Simulation summary

Formula, Space group, lab value, Functional, Volume per atom [Å^3/atom]
La₂Cu₄InGe₃, "P4̄m2, No. 115", -, r2SCAN, 18.8
Cs₂LiAgF₄, "I4̄, No. 82", -, r2SCAN, 19.4
Mo3Pd2N, P4132, volume = 13.20 Å³/atom (diffraction), r2SCAN, 13.2
Sr₂Pt₃Ga₄Ge, "P4̄m2, No. 115", -, r2SCAN, 20.1
Ca₂Ce₃PuN₆, "C2/m, No. 12", -, r2SCAN, 15.8
Cu3Au2Zn2, C2/m, -, r2SCAN, 14.0
Lu₃Ni₇B₂, "P6₃/mmc, No. 194", -, r2SCAN, 12.6
LaNi4Zn, F-43m, -, r2SCAN, 14.3
Cs2OsBr5Cl, I4mm, -, r2SCAN+rVV10, 32.5
AlSnTaO₆, "P3̄1c, No. 163", -, r2SCAN, 10.7
InHfS₂, "R3m, No. 160", -, r2SCAN, 23.7
Sr₅Si₃H, "I4/mcm, No. 140", -, r2SCAN, 28.4
YGe₂, "Cmcm, No. 63", -, r2SCAN, 21.5
Np₂C₃, "I4̄3d, No. 220", -, r2SCAN, 14.0
Y2ScRh, Imm2, -, r2SCAN, 24.4
NaAgMgI4, Imma, -, r2SCAN+rVV10, 34.2
L12 TaCo₃, "Pm3̄m, No. 221", volume = 12.36 Å³/atom (diffraction), r2SCAN, 11.8
BaMg₅Pd₂, "Immm, No. 71", -, r2SCAN, 23.9
ordered AgTe₀.₅Se₁.₅, "Immm, No. 71", -, r2SCAN, 22.7
Cs2KLuF6, Fm-3m, -, r2SCAN, 20.5
Ba₈RhPt₂In, "P2/m, No. 10", -, r2SCAN, 46.5
Pd₅TlAs, "P4/mmm, No. 123", -, r2SCAN, 16.5
AgBi2F8, C2/m, -, r2SCAN, 13.9
FeCoRhPt, "I4̄m2, No. 119", -, r2SCAN, 13.3
V₂WCr₃, "Cmmm, No. 65", -, r2SCAN, 13.0
LaIn₅, "Immm, No. 71", -, r2SCAN, 26.7
CaYPt₂In₄, "Amm2, No. 38", -, r2SCAN, 22.3
SnAs₄S₇, "P2₁/m, No. 11", -, r2SCAN+rVV10, 22.4
RbPaVO₄, "Imma, No. 74", -, r2SCAN+U, 16.5
KInGe₂O₆, "C2/c, No. 15", -, r2SCAN, 13.4
Li2YPO, P4/mmm, -, r2SCAN, 14.6
HfTiMoAl, "P4mm, No. 99", -, r2SCAN, 17.4